Calculated properties

We ran PBEsol on LiCa<sub>2</sub>AgCl<sub>6</sub> (space group R3) and found that its electron band mass is 0.48 m₀.

When Sc<sub>2</sub>SbSe (space group R-3m) is calculated with SOGGA, the bulk resistivity × MFP, basal plane is 14.78 10⁻¹⁶ Ω m² and the ρ × λ parallel to the c axis is 21.12 10⁻¹⁶ Ω m².

We ran r2SCAN on V<sub>3</sub>S<sub>2</sub> (space group I4/mmm) (remark: doubtful: it includes the strain energy of another functional's geometry) and found that its E<sub>f</sub> is -0.84 eV per atom.

We ran r2SCAN on Ti<sub>3</sub>CN<sub>2</sub> (space group Cm) (remark: doubtful) and found that its electron-phonon coupling constant λ is 1.408 and its mean free path l<sub>e</sub> of conduction electrons at room temperature is 1.053 nm.

When corundum-type gallium oxide (ε_[1-100] = +4.5%, uniaxial) is calculated with r2SCAN, the average lateral strain is -1.308 %.

When BaAs<sub>2</sub> (space group P2<sub>1</sub>/m) (constrained to the CaAs<sub>2</sub> lattice) is calculated with PBEsol (remark: doubtful: a control may not isolate what it is meant to, or may not be quite as described), the density of states N(E) averaged over approximately E<sub>F</sub> ± 0.2 eV is 0.183 states/eV per atom.

We ran r2SCAN+rVV10 on LuO<sub>3</sub> (space group Cmcm) ((001)-plane biaxial strain: -1%) and found that its calculated bandgap energy is 0.00 eV.

When WVIr<sub>2</sub> (space group P4/mmm) is calculated with optB86b-vdW, the density of states N(E) averaged over approximately E<sub>F</sub> ± 0.2 eV is 0.844 states/eV per atom and the average Fermi velocity is 4.596 10⁵ m/s.

We ran PBEsol on RbScO<sub>2</sub> (space group I-42d) and found that its frequency of the lowest Γ-point optical mode (negative values denote imaginary frequencies) is 71.39 cm-1, its one-third of the trace of the high-frequency dielectric tensor is 3.288, its static refractive index n(0) averaged over directions is 1.813 and its birefringence (n<sub>e</sub> − n<sub>o</sub>) is -0.028.

We ran r2SCAN on Mg<sub>5</sub>STe<sub>4</sub> (space group I-4m2) and found that its atomic volume is 31.2 Å³ per atom.

When germanium-III (+3.38% [110]/[001] shear strain) is calculated with PBEsol (remark: without LO-TO splitting), the ω<sub>max</sub>(Γ) is 283 cm-1. In the lab, unstrained Ge (diamond type, Fd-3m) shows a highest zone-centre phonon of 301 cm⁻¹ (Raman scattering).

We ran PBEsol on Mg<sub>2</sub>As<sub>2</sub>S<sub>4</sub>BrCl (space group Cm) (remark: without LO-TO splitting) and found that its ω<sub>max</sub>(Γ) is 366 cm-1.

We ran r2SCAN on Ra2MgCaSe4 (space group P2/m) (remark: doubtful) and found that its electron band mass is 0.44 m₀.

We ran PBEsol on LiICl (space group P1) and found that its density is 3.042 g/cm^3, its mean nearest-neighbour (NN) spacing is 2.472 angstrom, its a-axis length is 4.199 angstrom, its cell parameter along the b axis is 4.252 angstrom, its c-axis length is 10.45 angstrom and its average distance from the Li site to its first coordination shell is 3.061 angstrom.

We ran PET-OMAD-S (machine-learned potential) on ferroelectric orthorhombic hafnium oxide (ε_[100] = +1%, uniaxial) and found that its atomic volume is 11.0 Å³ per atom. Experiment gives unstrained HfO2 (P21/c) a volume of 11.53 Å³/atom (diffraction).

We ran r2SCAN on NiAs-type MgTe (space group P63/mmc) and found that its a-axis length is 4.208 angstrom, its c-axis length is 6.865 angstrom, its density is 4.792 g/cm^3 and its mean nearest-neighbour (NN) spacing is 2.975 angstrom. Experimentally, MgTe (wurtzite, P63mc) has a density of 3.85 g/cm³.